Benchmark for EuCuOSe (P4/nmm)

Lattice constant a. Calculations give 3.925 Å with DFT-PBEsol. Experiment gives 3.936 Å.

Lattice constant c. Calculations give 8.72 Å with DFT-PBEsol. In the lab it is 8.716 Å.